formula, symmetry, method, result, experimental value
Ag4BrF3, Cmmm, r2SCAN, formation energy -0.9 eV per atom, -
PtCu6Au, "P4/mmm, #123", r2SCAN, Pt-5d N(E_F) per eV per Pt atom 0.19; Cu-3d N(E_F) per eV per Cu atom 0.089; Au-5d N(E_F) per eV per Au atom 0.048, -
NiAs-type MnBi, -, r2SCAN, volume 24 Å3/atom, volume = 24.50 Å³/atom (diffraction)
Tl2OsBr4Cl2, "C2/m, #12", r2SCAN+rVV10, Br 4p-band center vs. VBM (occupied states) -2.79 eV; electron occupation of the 3p subshell per chlorine atom 5.3; Cl 3p-band center vs. VBM (occupied states) -3.57 eV, -
WMo3, P4/mmm, r2SCAN, "resistivity × MFP, worst axis 7.68 ×10⁻¹⁶ Ω m²", -
BaAgP3O9, "P2_12_12_1, #19", r2SCAN, electron occupation of the 4d subshell per silver atom 10; Ag 4d-band center vs. VBM (occupied states) -0.94 eV; electron occupation of the 5p subshell per barium atom 6.0; Ba 5p-band center vs. VBM (occupied states) -11.18 eV; electron occupation of the 3p subshell per phosphorus atom 1.2; P 3p-band center vs. VBM (occupied states) -6.99 eV, -
TaW, "Imma, #74", r2SCAN, imaginary part of the interband dielectric function at 0.5 eV 26; imaginary part of the interband dielectric function at 0.75 eV 34; imaginary part of the interband dielectric function at 1 eV 41; imaginary part of the interband dielectric function at 1.25 eV 33; imaginary part of the interband dielectric function at 1.5 eV 26; imaginary part of the interband dielectric function at 2 eV 20, -
K6AgF12, "R-3, #148", r2SCAN, formation energy -2.2 eV per atom, -
IrInGa, P-62m, r2SCAN, imaginary part of the interband dielectric function at 3 eV 11; imaginary part of the interband dielectric function at 5 eV 9.1, -
CaMgGeO4, "Pnma, #62", r2SCAN, "conduction-band density-of-states effective mass 0.44 m₀; conduction band effective density of states N_c at 300 K 7.3e+18 cm⁻³; gap to the next-higher conduction band 1.11 eV; hole mass 4.4 m₀; m*_DOS,h 6.0 m₀; N_V (300 K) 3.7e+20 cm⁻³", -
C26H24CuN6O6, "P-1, #2", HSE06, max. abs. magnetic moment per Cu atom (within atomic spheres) 0.72 μ_B, -
CsReH2Br8, C2/m, r2SCAN+rVV10, Re spin moment magnitude (with SOC) 1.36 μ_B; net spin magnetic moment including spin–orbit interaction 1.95 μB per formula unit, -